m-Ni4B3, (001) plane strained biaxially by +1% by LDA => V/N 8.2 Å^3/atom [experimental value: unstrained Ni4B3 (C2/c): volume = 8.52 Å³/atom (diffraction)]
calcite lutetium borate, (0001) plane strained biaxially by -1% by PBE+D3(BJ) => V/N 11.3 Å^3/atom [experimental value: unstrained LuBO3 (R-3c): volume = 11.31 Å³/atom (diffraction)]
Al4PAs3 in Amm2, orthorhombic, (001) plane strained biaxially by +1.5% by PBEsol => V/N 22.6 Å^3/atom
GeZr2O6 in C2, monoclinic by PBE => V/N 21.7 Å^3/atom
Ga3AlP2Sb2 in Amm2, orthorhombic by PBE => V/N 25.2 Å^3/atom
Pb2NiF6 in Cmce by PBE+U => V/N 16.2 Å^3/atom
bismuth in P4/nmm, tetragonal by WC => V/N 33.4 Å^3/atom [experimental value: Bi (R-3m): volume = 35.38 Å³/atom (diffraction)]
GeSiP2 in P3m1, trigonal by LDA => V/N 22.5 Å^3/atom
PbMgSSe in Pmm2, orthorhombic by WC => V/N 25.3 Å^3/atom
PbSiCSn in R3m, rhombohedral by rVV10 => V/N 20.9 Å^3/atom
MgCr3Fe2O8 in Cm, monoclinic by PBE+U => V/N 11.1 Å^3/atom
copper(II) oxide in P4_2/mmc, tetragonal, uniaxial strain ∥ [110]: -1% by PET-MAD-S 1.6 (machine-learned potential) => V/N 10.7 Å^3/atom [experimental value: unstrained CuO (C2/c): volume = 10.11 Å³/atom (diffraction)]
L12 NbRu3 in Pm-3m, cubic by PBE => V/N 14.7 Å^3/atom
W3TiSi5 in Cm, monoclinic by r2SCAN => V/N 14.0 Å^3/atom
Hf2Nb in P-3m1, trigonal, under 1 GPa by PBE => V/N 21.1 Å^3/atom
silicon dioxide in C2, monoclinic, (001) plane strained biaxially by +2% by non-SCC DFTB (tight binding) => V/N 16.6 Å^3/atom [experimental value: unstrained SiO2 (P3121): volume = 12.56 Å³/atom (diffraction)]